{"compound": "chalcopyrite AgInS2", "space_group": "I-42d", "method": "DFT-r2SCAN", "formation energy per atom [eV per atom]": -0.58}
{"compound": "cotunnite-type plumbous bromide", "space_group": "Pnma, no. 62", "method": "DFT-PBE", "V/N [Å³/atom]": 42.5, "expt.": "volume = 30.34 Å³/atom (diffraction)"}